First-principles data

crystal  space group  case  theory  remark  result  observed
Sr₂CuO₃  Immm  -  Boltzmann equation in the hybrid HSE06  -  κC/(κP + κC) at 300 K (phonon BTE, HSE06) 3.56 %; HSE06-BTE average phonon linewidth normalized by frequency at 300 K 2.31 %  -
K2AlHF4  P4/mmm  -  HSE06  -  net magnetic moment μ 0.0 μB/atom  -
MgSn₂O₅  Cmcm  -  DD-r²SCANH with spin-orbit coupling  -  DD-r²SCANH direct–fundamental gap difference Eg,dir − Eg 0.17 eV  -
MgZrN₂(101̄4) slab  R3̄m  -  r2SCAN  -  E_surf 1.3 J/m²  -
monoclinic AlNbO₄  -  -  r2SCAN  -  ΔHf -3.1 eV atom⁻¹  -
Nb₃AuZn  I4mm  -  r2SCAN  -  crystallographic density Dx 10.51 g/cm³; formation energy ΔEcp relative to the most competing phases 45 meV/atom; cohesive energy per atom 4.94 eV atom⁻¹; electronic DOS g(EF) 0.51 per eV per atom  -
Er₂CS  R3̄m  -  r²SCAN+rVV10  4f moments left out  net magnetic moment μ 0.0 μB/atom  -
chalcopyrite NaPN₂  I4̄2d  -  a thermal average over PBEsol's bands (fitted to HSE06's, with spin-orbit coupling)  -  electron conductivity effective mass 0.87 m_0  -
cubic perovskite RbMgF₃  Pm3̄m  -  HSE06  -  calculated band gap 9.4 eV  -
Bi₂O₂Se  I4/mmm  -  r²SCAN for the defects, against the other code's G0W0 band edges  -  p-type limit of EF − EV(G0W0) 0.52 eV; depth of the n-type pinning level below the G₀W₀ quasiparticle CBM -0.69 eV  -
Hg₄BeS₅(100) slab  I4̄  -  r²SCAN+rVV10  -  IP 5.8 eV  -
Sc₄Ga₄O₁₁  P1  -  r²SCAN+rVV10  -  bulk modulus B 145 GPa  -
Ca2In2SeS4  P-3m1  -  rev-vdW-DF2  -  average volume per atom 26 Å³/atom  -
BaCu₂As₂  I4/mmm  -  r²SCAN+rVV10  -  bulk modulus B 67 GPa  -
Zn₂PtO₄  Imma  -  HSE06  -  calculated direct band gap 2.76 eV; calculated band gap including spin-orbit coupling 2.45 eV  -
In₄As₃Te(102) slab  I4̄2m  -  r²SCAN+rVV10  -  electron work function 4.1 eV  -
InGaTe₃  Cc  -  an optimally tuned hybrid (PBE-based, with a spin-orbit correction)  -  calculated difference between the minimum direct gap and the fundamental gap with the optimally tuned hybrid functional 0.00 eV  -
Y₂Ni₂Ga(013) slab  Immm  without spin polarization  r2SCAN  -  E_surf 1.4 J/m²  -
Sc₃As₂(100) slab  Pnma  -  r2SCAN  -  electron work function 3.5 eV  -
InGeO₂  R3m  -  isotropic Eliashberg theory in r²SCAN  -  superconducting transition temperature from isotropic Eliashberg theory 9.8 K  -
Sc₂PtGe(001) slab  Amm2  -  r2SCAN  -  E_surf 1.1 J/m²  -
SrCl₂·6H₂O  P321  -  r²SCAN+rVV10  -  crystallographic density Dx 2.05 g/cm³; formation energy ΔEcp relative to the most competing phases 0 meV/atom; cohesive energy per atom 3.70 eV atom⁻¹  density 1.96 g/cm³ (298 K)
rhombohedral PbNb₂O₆  R3m  -  r²SCANh  without LO-TO splitting  highest Γ-point phonon frequency 937 1/cm  -
Mn₂Co₄GaGe  R3̄m  -  r2SCAN  -  largest local moment 3.05 μB; Js 1.18 T; absolute value of the spin polarization at EF 56 %; magnetic energy difference ΔE = E_other − EFM (lowest-energy other order) 89 meV per magnetic atom  -
Li7NbO6  R3  -  HSE06  -  calculated band gap 5.4 eV  -
GaOsO₄  P2₁/c  -  r2SCAN  -  crystallographic density Dx 8.55 g/cm³; formation energy ΔEcp relative to the most competing phases 4 meV/atom; cohesive energy per atom 5.18 eV atom⁻¹  -
BiScTe3  P2/m  temperature: 300  r²SCAN+rVV10  -  r2SCAN BTE lattice thermal conductivity along c at 300 K 0.91 W/m·K  -
olivine-type BeAl₂O₄  -  -  HSE06  -  calculated band gap 8.3 eV  band gap 9.0 eV (single crystal, 300 K, estimate from VUV reflection and luminescence excitation spectra)
CaPdIn2  Cmcm  -  r2SCAN  -  r2SCAN resistivity of a square wire of width 8 nm at 300 K, including any spin-orbit correction 25.5 micro-ohm cm; τ_Drude(300 K) 13.1 fs; Ziman resistivity ρe-ph at T = 77 K (r²SCAN plus SOC correction, if any) 3.14 micro-ohm cm; Drude plasma frequency calculated with r2SCAN 4.87 eV; r2SCAN phonon-limited temperature coefficient of resistivity α at 300 K with any correction for spin-orbit coupling 0.347 % per K; maximum-to-minimum directional resistivity ratio from r2SCAN with any spin-orbit coupling correction 1.80  -
Hf₃SnO₈  P2  -  r2SCAN  -  r2SCAN phonon thermal conductivity κph in the direction of best heat conduction at 300 K 13.13 W/m·K  -
Cu₂SnSe₂S(001) slab  Cmc2₁  -  r2SCAN  -  E_surf 0.3 J/m²  -
YPd₂Si  Pnma  -  r2SCAN  -  net magnetic moment μ 0.0 μB/atom  -